PBEsol run on B₇ReY₃ [Cmcm] finished: average volume per atom = 11.6 A^3/atom [measured: volume = 11.86 Å³/atom (diffraction)]
PET-OMat-S (machine-learned potential) run on FeO₆Pb₂Ta [Pmm2], -1% equibiaxial strain in (010) (remark: not the ground state) finished: average volume per atom = 13.2 A^3/atom
PBE run on NSiTi₂ [R3̄m], +2.25% equibiaxial strain in (112̄0) finished: average volume per atom = 13.0 A^3/atom
PET-OMat-S (machine-learned potential) run on C₃Ta₂Ti [P3̄m1] finished: average volume per atom = 10.9 A^3/atom
PET-MAD-S 1.6 (machine-learned potential) run on ordered Cd₀.₅Zn₀.₅Te [P3m1], -0.5% equibiaxial strain in (0001) finished: average volume per atom = 31.5 A^3/atom
SevenNet-l3i5 (machine-learned potential) run on C54 Si₂Ti, under 12 GPa finished: average volume per atom = 13.2 A^3/atom [measured: Si2Ti (Fddd) at ambient pressure: volume = 14.14 Å³/atom (diffraction)]
PET-OMAD-S (machine-learned potential) run on Ga₅TiV [Pmc2₁], +2% equibiaxial strain in (010) finished: average volume per atom = 15.9 A^3/atom
LDA run on NbO₆Rb₂Sb [Fm3̄m] finished: average volume per atom = 12.9 A^3/atom
vdW-DF2 run on PtSeTe [P3m1], under 1 GPa (remark: doubtful: it relaxed to a cell whose proportions differ from the given one's by over 8%) finished: average volume per atom = 26.4 A^3/atom
PBE+D3(BJ) run on MoReS₄ [Cm] finished: average volume per atom = 17.0 A^3/atom
PBEsol run on GaIn₂N₃ [P3m1] finished: average volume per atom = 14.1 A^3/atom
PBE run on LaO₃Sc [P3m1] finished: average volume per atom = 14.2 A^3/atom [measured: LaO3Sc (Pnma): volume = 13.31 Å³/atom (diffraction)]